Compound, Space group, Case, Functional, Remark, Work function [eV], observed
C, R-3m, "sheet, 5 layers", rev-vdW-DF2, -, 4.45, "C (P63/mmc): work function 4.8 eV (film, 7 layers, Kelvin probe force microscopy in ultra-high vacuum)"
(100) CaPd₂As₂ surface, "I4/mmm, No. 139", thickness t = 8.7 Å, PBE, -, 4.14, -
(112̄0) Si₃C surface, "R3m, No. 160", thickness t = 9.9 Å, WC, -, 4.72, -
(100) ordered Zr₀.₅Ti₀.₅PtSi surface, "Pmn2₁, No. 31", thickness t = 7.7 Å, PBEsol, -, 4.55, -
orthorhombic Cu2GeSe3, Imm2, "(100) surface, 6.0 Å film", r2SCAN, -, 5.26, -
Ni, -, "(001) film, about 9 Å thick, with Pd for the outermost Ni", PBE, -, 5.07, -
(001) NbH surface, "I4/mmm, No. 139", thickness t = 7.9 Å, LDA, -, 3.40, -
EuCo2As2, I4/mmm, "(101) surface, 7.4 Å film", PBEsol, -, 4.49, -
(001) MnP-type IrSi surface, "Pnma, No. 62", thickness t = 12.5 Å, PBEsol, -, 4.85, IrSi (Pnma): work function 5.08 eV (photoemission in UHV)
Ni2GeSi, Pmn21, "(100) surface, 8.5 Å film", PBEsol, -, 4.80, -
(001) MoGe₂ surface, "Pnma, No. 62", thickness t = 17.1 Å, PBE, -, 3.93, -
ScNbSe₂Te₂, "Pmn2₁, No. 31", "isolated sheet, layer count 2", optB88-vdW, doubtful, 5.38, -
CuCrS2, R3m, "(11-20) surface, 3.5 Å film", PBE, -, 4.84, -
(010) Ti₂NbN₃ surface, "Immm, No. 71", thickness t = 8.6 Å, rVV10, -, 3.20, -
(001) Ca₂InN surface, "Cmcm, No. 63", thickness t = 12.5 Å, r2SCAN, -, 3.27, -
(112̄0) hexagonal MoP surface, -, thickness t = 6.4 Å, optB88-vdW, -, 4.76, -